compound	symmetry	system	experiment	theory	remark	result
UNiBi2	P4/nmm	-	-	r²SCAN	-	crystal density 12.20 g/cm3; energy relative to competing phases 33 meV per atom; E_coh per atom 3.93 eV atom⁻¹; N(EF) 0.70 per eV per atom
elpasolite K2NaNiF6	-	-	-	r2SCAN+U	-	volume 13.8 Å3/atom
MnCo3P2	Pmn2_1	-	-	PBE	-	magnetic moment 0.66 μB per atom
Sc2FeRh4SiB2	P4/mbm	-	-	r²SCAN	the magnetic order is undecided	maximum on-site magnetic moment 0.57 Bohr magnetons; net magnetization 0.02 T; absolute value of the spin polarization at EF 4 %; energy of the lowest non-ferromagnetic order relative to the ferromagnetic state 2 meV per magnetic atom
ScNi2Al	Fm-3m	-	-	PBE	-	magnetic moment 0.00 μB per atom
Na2CaZrF8	I-4	-	-	PBE0	-	heat of formation -3.65 eV atom⁻¹
Sc2VH6	Immm	double counting: fixed, kelvin: 600	-	PBEsol+DMFT at 600 K with a fixed double counting, paramagnetic	-	charge gap of the paramagnetic DMFT solution 0.0 eV; m*/m_band (DMFT) 1.6; γ per formula unit (DMFT) 17.7 mJ/(mol K²); largest persistent on-site moment along one axis in the paramagnetic DMFT solution 0.8 Bohr magnetons; maximum DMFT instantaneous local moment √⟨m_z²⟩ 1.97 Bohr magnetons
cubic SrRuO3	-	-	SrRuO3 (Pnma): ordered moment = 1.4 μB (for Ru, neutron powder diffraction); SrRuO3 (orthorhombic, Pnma): saturation magnetisation = 0.25 T (0 K)	r²SCAN	-	maximum on-site magnetic moment 1.12 Bohr magnetons; net magnetization 0.39 T; absolute value of the spin polarization at EF 65 %
CaMgZnN2	P3m1	-	CaMgZnN2 (alloy, P-3m1): band gap = 2.45 eV (300 K, band-to-band photoluminescence peak)	HSE06	-	theoretical band gap 2.39 eV
LuAuSn	F-43m	-	-	r²SCAN	-	crystal density 11.28 g/cm3; energy relative to competing phases -163 meV per atom; E_coh per atom 4.52 eV atom⁻¹
FeV2SbO8	Cmmm	-	-	r2SCANh	-	r2SCANh band gap 1.81 eV; ΔEg (smallest vertical gap minus band gap, r²SCANh) 0.11 eV
KSbO3	I213	-	KSbO3 (R-3): volume = 15.11 Å³/atom (diffraction)	r²SCAN	-	volume 15.1 Å3/atom